[PET-OMat-S (machine-learned potential)] Ba2F6OTi (space group Cc), +1.5% uniaxial strain along [010]: volume = 16 Å³/atom; vs measured: unstrained Ba2F6OTi (Cc): volume = 15.49 Å³/atom (diffraction)
[PBE+D3(BJ)] AsGa2In2N3 (space group P3m1), at 1 GPa: volume = 16 Å³/atom
[HSE06@PBE] AgAlSi2N4 (space group I-4): calculated band gap = 3.0 eV
[DFT (PBEsol)] Al2N4ZnZr (space group Pm), at 6 GPa: longest distance from Zn to its first shell of neighbours = 2.008 Å, change in volume = -3.223 %
[DFT-LDA] Co3GaGeMn3 (space group P4mm): calculated band gap = 0.0 eV
[SCAN] rock-salt HLi: shear modulus (Hill average) = 43.32 GPa, Young's modulus (Hill average) = 92.85 GPa, elastic constant C11 = 82.52 GPa, elastic constant C12 = 12.93 GPa, elastic constant C44 = 50.15 GPa; vs measured: shear modulus = 35.6 GPa (powder, ultrasonic pulse-echo), Young's modulus = 78.1 GPa (polycrystal, 298 K, 6Li isotope, ultrasound), C11 = 66.33 GPa (single crystal, 298 K, natural Li isotopes, adiabatic), C12 = 14.85 GPa (single crystal, 298 K, natural Li isotopes, adiabatic), C44 = 42.4 GPa (single crystal, ultrasonic sound velocity)
[DFT (PBE)] GeSiN2O (space group P21), -0.75% biaxial strain in the (100) plane: mean electron effective mass = 0.43 m_e
[r2SCAN+D4] Al2Mg3O6 (space group R3m), -0.8% biaxial strain in the (0001) plane (remark: doubtful): hole mass (harmonic mean over directions) = 4.075 m_e
[LAK] C2NbTa (space group P-6), on the lattice of TaNbN2: density of states within about 0.4 eV of the Fermi level = 0.435 states/eV per atom
[MACE-MPA-0 (machine-learned potential)] CdZn4O5 (space group R3m): lowest optical phonon at the zone centre (negative if imaginary) = 40.73 cm⁻¹
[HSE06 hybrid DFT] O3-type NaCrS2 (space group R-3m): calculated band gap = 2.5 eV
[DFT (PBEsol)] Bi4S3Se3, 2D form: electron affinity = 5.3 eV
[DFT (PBE)] Nd2NiO4 (space group I4/mmm), at 9 GPa (remark: not the ground state): lattice constant a = 3.715 Å, lattice constant c = 12.29 Å, density = 8.053 g/cm³, mean distance to the nearest neighbour = 2.065 Å, shortest distance from Nd to its first shell of neighbours = 2.258 Å, longest distance from Nd to its first shell of neighbours = 2.671 Å; vs measured: Nd2NiO4 (K2MgF4 type, I4/mmm) at ambient pressure: a = 3.81, c = 12.31 Å
[MS2] FeNi (space group Pm-3m): net magnetic moment = 1.8 μB/atom; vs measured: FeNi (alloy, Fm-3m): saturation moment per atom = 1.64 μB (magnetic induction)
[r2SCAN meta-GGA] strontiofluorite (F2Sr), at 6 GPa: volume = 15 Å³/atom; vs measured: F2Sr (Fm-3m) at ambient pressure: volume = 15.54 Å³/atom (diffraction)
[r2SCAN meta-GGA] AlBP2 (space group P3m1), +1% biaxial strain in the (0001) plane: volume = 16 Å³/atom
[PET-OMat-S (machine-learned potential)] In3GaBN5 (space group R3m): lowest optical phonon at the zone centre (negative if imaginary) = -221.4 cm⁻¹
[rVV10] SeTe3Zr2 (space group P3m1): lowest optical phonon at the zone centre (negative if imaginary) = 10.46 cm⁻¹
[PBE+D3(BJ)] AgCu2N (space group P4/mmm): volume = 15 Å³/atom
[SevenNet-l3i5 (machine-learned potential)] ScBiO3 (space group R32): formation energy = -2.3 eV/atom
[rev-vdW-DF2] BiCdSbSn (space group Pmm2), -3% biaxial strain in the (100) plane: density of states within about 0.2 eV of the Fermi level = 0.454 states/eV per atom, mean Fermi velocity = 6.987 10⁵ m/s, mean in-plane stress, positive in tension = -1.226 GPa
[PBE0@PBE] CuPt-ordered AsGa2P, -1% biaxial strain in the (0001) plane: calculated smallest direct gap = 2.586 eV; vs measured: GaP0.5As0.5 (alloy, F-43m): smallest direct gap = 2.04 eV (polycrystal, 1e+17 carriers per cm³, 300 K, electroreflectance)
[DFT (PBEsol)] wurtzite AlAs, +4.5% shear strain between [0001] and [11-20]: lowest optical phonon at the zone centre (negative if imaginary) = 66.84 cm⁻¹, mean electronic relative permittivity = 9.634; vs measured: unstrained AlAs (zincblende, F-43m): electronic permittivity = 8.48
[DFT-LDA] Al7Ni3 (space group Im-3m): formation energy = -0.5 eV/atom